Simulation summary

## PtS<sub>2</sub>Se<sub>2</sub>Sn (Pm), ultrathin sheet, 1 layer
PBE results
remark: doubtful
ionization potential: 5.4 eV

## ordered AlP<sub>0.5</sub>As<sub>0.5</sub> (11-20) surface (P3m1), 5.9 Å film
LDA results
ionization potential: 5.8 eV

## indium mononitride (110) surface (F-43m), 14.3 Å film
PBE results
ionization potential: 5.2 eV

## As<sub>2</sub>Ga<sub>3</sub>P (010) surface (Imm2), 11.8 Å film
PBE results
ionization potential: 4.8 eV

## indium monoantimonide, slab model of the (110) surface, about 12 Å thick, with Bi for the outermost Sb
HSE06@PBE results
ionization potential: 4.4 eV

## InTe (P-6m2), sheet, 3 layers
HSE06@PBE results
ionization potential: 5.0 eV

## PbCl2-type thorium disulphide (001) surface (Pnma), 12.8 Å film
LDA results
ionization potential: 5.4 eV

## PtS<sub>2</sub>Se<sub>2</sub>Zr (Pm), ultrathin sheet, 2 layers
LDA results
remark: doubtful
ionization potential: 6.1 eV

## alpha-cristobalite germanium(IV) oxide (001) surface, 9.1 Å film
r2SCAN results
ionization potential: 8.5 eV

## titanium(IV) oxide(B) (C2/m), (001)-oriented surface, 12.5 Å film
PBE results
ionization potential: 6.9 eV
lab value: TiO2 (P42/mnm): ionisation energy 7.36 eV (single crystal, (001) face, photoelectron spectroscopy)

## β-cristobalite silicon(IV) oxide (110) surface (I-42d), 8.9 Å film
PBE+D4 results
ionization potential: 8.4 eV
lab value: SiO2 (amorphous): ionisation energy 9.4 eV

## AlN (F-43m), (110) surface, 4.6 Å film
PBE+D3(BJ) results
ionization potential: 5.1 eV
lab value: AlN (P63mc): ionisation energy 9.5 eV (air-exposed epitaxial film, unchanged after sputter and anneal, synchrotron ARUPS)

## ordered Sc<sub>0.5</sub>Ga<sub>0.5</sub>N (11-20) surface (P3m1), 10.1 Å film
PBEsol results
ionization potential: 4.4 eV

## chalcopyrite cadmium germanium diarsenide (110) surface, 4.2 Å film
PBEsol results
ionization potential: 5.4 eV

## ordered In<sub>0.5</sub>Ga<sub>0.5</sub>S (P6<sub>3</sub>mc), ultrathin sheet, 4 layers
r²SCAN+D3(BJ) results
remark: doubtful
ionization potential: 6.6 eV

## BiSb<sub>3</sub>SeTe<sub>5</sub>, ultrathin sheet
PBEsol results
remark: doubtful
ionization potential: 5.0 eV

## Ga<sub>2</sub>InN<sub>3</sub> (010) surface (Imm2), 10.0 Å film
rev-vdW-DF2 results
ionization potential: 6.1 eV

## CsRbClI (R3m), (11-20) surface, 10.2 Å film
HSE06 results
ionization potential: 5.9 eV

## hafnium(IV) oxide, slab model of the (001) surface, about 8 Å thick, with S for the outermost O
PBE results
ionization potential: 6.8 eV

## SSeSn, ultrathin sheet, under +2.4% of biaxial strain in its plane
PBEsol results
remark: doubtful
ionization potential: 6.3 eV

## MoSTe (R3m), ultrathin sheet, 2 layers
PBE+D3(BJ) results
remark: doubtful
ionization potential: 3.4 eV

## FTeY (100) surface (P4/nmm), 6.1 Å film
PBE0@PBE results
ionization potential: 4.8 eV

## NaH (Fm-3m), (110) surface, 8.5 Å film
HSE06 results
ionization potential: 4.7 eV

## BiBr<sub>2</sub>O<sub>2</sub>Sb, ultrathin sheet
PBE0@PBE results
ionization potential: 7.7 eV

## AlInO<sub>3</sub> (11-20) surface (R3c), 5.2 Å film
PBE+D3 results
ionization potential: 6.4 eV

## tetragonal zirconium(IV) oxide (100) surface, 10.9 Å film
r²SCAN+rVV10 results
remark: doubtful: the cells may differ in a second way, such as a distortion that only some of them made, so their differences needn't come from the stated change
ionization potential: 6.2 eV

## lead monoselenide, ultrathin sheet
PBE results
ionization potential: 4.3 eV

## ditantalum pentoxide (010) surface (Cmmm), 19.3 Å film
LDA results
ionization potential: 5.9 eV

## CdO<sub>4</sub>Sn<sub>3</sub> (Amm2), ultrathin sheet, 2 layers
r2SCAN results
remark: doubtful
ionization potential: 5.2 eV

## ordered CdS<sub>0.5</sub>Se<sub>0.5</sub> (11-20) surface (R3m), 8.4 Å film
PBE results
ionization potential: 5.8 eV

## rhombohedral bismuth(III) iodide (R-3), ultrathin sheet, 1 layer
PBE+D3(BJ) results
ionization potential: 6.5 eV
lab value: BiI3 (R-3): ionisation energy 6.3 eV (film, ultraviolet photoelectron spectroscopy)

## Mg<sub>5</sub>O<sub>6</sub>Zn (010) surface (Cmmm), 12.7 Å film
HSE06 results
ionization potential: 5.5 eV